First-principles data

monoclinic yttrium niobate (C2/m) by HSE06 → calculated minimum direct energy gap 5.524 eV, ΔE relative to I41/a 74.37 meV per atom; vs experiment: YNbO4 (C2/c): optical gap 4.4 eV (at an unstated temperature, from Tauc plots of transmittance, on a single crystal)
rhombohedral NaScPb2O6 (R3), -0.5% (10-10) biaxial strain by HSE12s → calculated minimum direct energy gap 2.145 eV
trigonal Mg2Cd4S3Se3 (P3m1), at a pressure of 1.5 GPa by r²SCAN-L → calculated minimum direct energy gap 1.411 eV
GaAl3BP5 (R3m), +1% biaxial strain in the (0001) plane by DD-PBE0 → calculated minimum direct energy gap 1.526 eV